We ran LDA on PbSrSbI in No. 25 (in the SrPbAsI lattice) and found that its theoretical smallest direct gap is 0.863 eV.

When Sn2GeTe3 in P-3m1 is calculated with GGA-PBE, the cell length a is 4.433 Å, the unit-cell parameter c is 10.94 Å, the calculated density is 6.181 g/cc and the mean distance to the closest neighbouring atom is 3.118 Å.

When BiSbSe$_{2}$Te in No. 160 is calculated with PET-OMAD-S+D3(BJ) (machine-learned potential), the modulus of rigidity (Hill average) is 23.40 GPa, the Young's modulus (Voigt–Reuss–Hill average) is 60.35 GPa, the elastic stiffness coefficient c$_{11}$ is 81.48 GPa, the elastic stiffness coefficient c$_{12}$ is 27.04 GPa, the elastic stiffness coefficient c$_{13}$ is 37.45 GPa and the elastic stiffness coefficient c$_{33}$ is 63.43 GPa.

When PbGe in No. 119 (in the SnGe lattice) is calculated with GGA-PBE, the density of states within about 0.2 eV of the Fermi energy is 0.436 states/eV per atom and the Fermi-surface average of v$_{F}$ is 12.66 10⁵ m/s.

We ran GGA-PBEsol on Na2H2OTe in Pm (-3% uniaxial strain along [010]) and found that its theoretical band gap is 1.27 eV.

When C15 Mo$_{2}$Zr in No. 227 is calculated with PET-OMat-S (machine-learned potential), the formation energy from the elements is -0.13 eV atom⁻¹. In the lab, it shows a formation enthalpy of -17.4 kJ/mol (powder, high-temperature direct synthesis calorimetry).

When WSiGe in P3212 (-1.5% uniaxial strain along [0001]) is calculated with r2SCAN+D3(BJ)-ATM, the ΔE vs. the undeformed cell is 3.388 meV per atom and the uniaxial stress (+ tensile, − compressive) is -5.227 GPa.

We ran PBE+D3(BJ) on 1T-titanium diselenide (-0.75% (0001) biaxial strain) and found that its cell length a is 3.455 Å, its unit-cell parameter c is 5.881 Å, its calculated density is 5.620 g/cc, its mean distance to the closest neighbouring atom is 2.536 Å, its shortest center-to-vertex distance in the Ti coordination polyhedron is 2.536 Å and its maximum first-shell bond length around titanium is 2.536 Å. In experiments on unstrained TiSe2 (hexagonal, P-3m1), a = 3.53 Å and the density is 5.26 g/cm³.

We ran GGA-PBEsol on a freestanding sheet of FeVBr$_{6}$ (ε$_{biax}$ = +1.6% in plane) (remark: not the ground state) and found that its theoretical band gap is 0.00 eV.

We ran HSE06@PBE on AuCsTe in No. 51 (-2.4% (001) biaxial strain) and found that its theoretical band gap is 1.50 eV.

When PtSnTe$_{4}$ in No. 164 is calculated with PBE+D3(BJ), the volume is 27.1 Å3/atom.

We ran MACE-MPA-0 (machine-learned potential) on Ga$_{2}$CS in No. 160 (uniaxial strain ε = -2% along [0001]) and found that its ΔE vs. the undeformed cell is 2.813 meV per atom and its uniaxial stress (+ tensile, − compressive) is -2.859 GPa.

We ran PET-OMat-S (machine-learned potential) on Sn$_{2}$Ni$_{2}$CuAg$_{3}$ in No. 6 and found that its lowest ω$_{opt}$(Γ) (< 0 if imaginary) is 42.29 cm-1.

When NbFe6Si6 in P6/mmm is calculated with vdW-DF-cx, the density of states within about 0.4 eV of the Fermi energy is 0.855 states/eV per atom, the DOS spin polarization near E$_{F}$ is -45.66 % and the maximum spin magnetic moment on a single atom is 1.156 Bohr magnetons.

We ran MACE-MPA-0+D3(BJ) (machine-learned potential) on InCu$_{2}$ScO$_{4}$ in No. 164 (uniaxial strain ε = -1% along [1-100]) and found that its ΔE vs. the undeformed cell is 0.632 meV per atom and its uniaxial stress (+ tensile, − compressive) is -1.517 GPa.

We ran GGA-PBEsol on PtIr in No. 166 (+1.5% (10-10) biaxial strain) (remark: without LO-TO splitting) and found that its ω$_{max}$(Γ) is 190 cm-1.

When MoLaMgTlO$_{6}$ in No. 216 is calculated with GGA-PBE, the volume is 12.9 Å3/atom.

We ran GGA-PBE on strontium zirconate in No. 99 and found that its volume is 14.5 Å3/atom. In the lab, SrZrO3 (Pnma) shows a volume of 13.79 Å³/atom (diffraction).

When NbHf$_{2}$N$_{3}$ in No. 164 is calculated with GGA-PBE, the c-axis resistivity–mean free path product is 9.833 10⁻¹⁶ Ω m².

We ran HSE06@PBE on Ga$_{6}$AsN$_{5}$ in No. 157 (+1.6% (0001) biaxial strain) and found that its theoretical band gap is 1.66 eV.

We ran TPSS on CoNiCuAl3 in P3m1 (remark: doubtful: it includes the strain energy of another functional's geometry) and found that its formation energy from the elements is -0.48 eV atom⁻¹.

When Al$_{2}$Cu$_{3}$ in No. 12 (+1% (001) biaxial strain) is calculated with PET-OMat-S (machine-learned potential), the ΔE vs. the undeformed cell is 0.637 meV per atom and the mean in-plane stress σ$_{∥}$ (positive = tensile) is 0.771 GPa.

We ran PET-MAD-S 1.6 (machine-learned potential) on Ge$_{2}$Si in No. 12 (+1% (001) biaxial strain) and found that its ΔE vs. the undeformed cell is 1.792 meV per atom and its mean in-plane stress σ$_{∥}$ (positive = tensile) is 1.319 GPa.

When AlGa$_{2}$PAs$_{2}$ in No. 119 (-2.4% (100) biaxial strain) is calculated with HSE06@PBE, the theoretical band gap is 1.63 eV.

We ran LDA on TiRu$_{2}$Nb in No. 225 and found that its Fermi-surface average of v$_{F}$ is 3.429 10⁵ m/s.

When MgCa$_{3}$LiB$_{3}$N$_{6}$ in No. 166 (+2.4% (0001) biaxial strain) is calculated with r²SCAN, the cell length a is 10.26 Å, the unit-cell parameter c is 5.710 Å, the calculated density is 2.564 g/cc, the mean distance to the closest neighbouring atom is 1.729 Å, the shortest center-to-vertex distance in the N coordination polyhedron is 1.333 Å and the maximum first-shell bond length around nitrogen is 1.333 Å.

We ran PBE0 on antifluorite Na2S in Fm-3m and found that its theoretical smallest direct gap is 4.118 eV.

We ran PET-OMat-S (machine-learned potential) on ZnZrBr6 in R-3 and found that its modulus of rigidity (Hill average) is 12.14 GPa, its Young's modulus (Voigt–Reuss–Hill average) is 30.22 GPa, its elastic stiffness coefficient c$_{11}$ is 31.48 GPa, its elastic stiffness coefficient c$_{12}$ is 8.23 GPa, its elastic stiffness coefficient c$_{13}$ is 13.38 GPa and its elastic stiffness coefficient c$_{33}$ is 51.77 GPa.

We ran MACE-MPA-0 (machine-learned potential) on Ga$_{6}$PdMg in No. 123 and found that its elastic stiffness coefficient c$_{44}$ is 5.30 GPa, its Poisson's ratio (Voigt–Reuss–Hill average) is 0.439, its polycrystalline P-wave velocity is 3.312 km/s, its speed of sound (shear waves, polycrystal) is 1.095 km/s and its Debye temperature from elastic wave velocities is 139.0 K.

We ran PBE+D4 on ordered Cd$_{0.5}$Zn$_{0.5}$Se in No. 156 and found that its theoretical smallest direct gap is 0.703 eV. As measured, Cd0.5Zn0.5Se (alloy, F-43m) has a band gap of 2.1 eV (experimental value quoted from Adachi's 2009 compilation).

When Sn2Ge3SiN8 in Cm (+0.5% biaxial strain in the (001) plane) is calculated with PET-OMAD-S (machine-learned potential), the lowest ω$_{opt}$(Γ) (< 0 if imaginary) is 127.1 cm-1.

When Cu$_{2}$Co$_{3}$ in No. 71 (uniaxial strain ε = +1.6% along [100]) is calculated with LDA, the cell length a is 2.474 Å, the lattice parameter b is 3.473 Å, the unit-cell parameter c is 12.13 Å, the calculated density is 9.684 g/cc, the mean distance to the closest neighbouring atom is 2.417 Å and the shortest center-to-vertex distance in the Cu coordination polyhedron is 2.410 Å.